Simulation summary

| compound | space group | experiment | method | remark | result |
|---|---|---|---|---|---|
| Mn2Co13Be3Si2 | I4/mmm | - | DFT-r2SCAN | - | strain at the best match to Si(001) that keeps its symmetry 1.0 %; smallest cell that fits Si(001) within 2% 15 Å²; strain at the best simple match to Si(001) that keeps its symmetry 1.0 %; strain at the best simple match to Si(001) 1.0 % |
| antifluorite Li2Te | - | formation enthalpy = -85 kcal/mol (298 K) | DFT-r2SCAN | - | energy of formation -1.20 eV per atom |
| EuFe2As2 | I4/mmm | - | DFT-r2SCAN | - | density 7.19 g/cm³; energy above competing phases -57 meV/atom; cohesive energy 4.10 eV/atom; states at Fermi level 0.23 per eV per atom |
| MnGe | P213 | - | DFT-r2SCAN | - | density 7.40 g/cm³; energy above competing phases 88 meV/atom; cohesive energy 3.62 eV/atom; states at Fermi level 0.41 per eV per atom |
| Pt2MnAl | I4/mmm | - | DFT-r2SCAN | - | net moment 1.09 μB per atom |
| Ca9Sb2As4O2 | I4/m | - | DFT-r2SCAN | - | density 3.61 g/cm³; energy above competing phases 33 meV/atom; cohesive energy 4.13 eV/atom |
| MnNiAs | P42/mmc | - | DFT-r2SCAN | - | volume 14.9 Å³ per atom |
| Cs2Mn3Te4 | Ibam | volume = 35.18 Å³/atom (108 K, diffraction) | DFT-r2SCAN | - | volume 36.0 Å³ per atom |
| Heusler Co2TaAl | - | - | DFT-r2SCAN | - | volume 13.0 Å³ per atom |
| YMnAsO | I4mm | - | r2SCAN+rVV10 | - | volume 18.0 Å³ per atom |
| HfRe | Pm-3m | - | DFT-r2SCAN | with spin-orbit coupling | energy above competing phases 33 meV/atom |
| Li3Co5Fe2Se10 | P-4m2 | - | DFT-r2SCAN | - | density 4.60 g/cm³; energy above competing phases 56 meV/atom; cohesive energy 3.69 eV/atom; states at Fermi level 0.23 per eV per atom |
| Fe3CrO6 | R32 | - | r2SCAN+U | - | largest atomic moment 3.91 μB; magnetisation 0.00 T; lead of parallel spins over the best other order -187 meV per magnetic atom |
| Li2SrF4 | I422 | - | DFT-r2SCAN | the crystal is unstable | oxidation limit against Li 5.90 V; reduction limit against Li 0.15 V |
| KMnCl2 | P4/mmm | - | r2SCAN+U | - | density 2.55 g/cm³; energy above competing phases 240 meV/atom |
| Mn2Ni3Ge | I4/mmm | - | DFT-PBE | - | largest atomic moment 3.22 μB; magnetisation 0.62 T; size of the spin polarisation at Fermi level 40 %; lead of parallel spins over the best other order -112 meV per magnetic atom |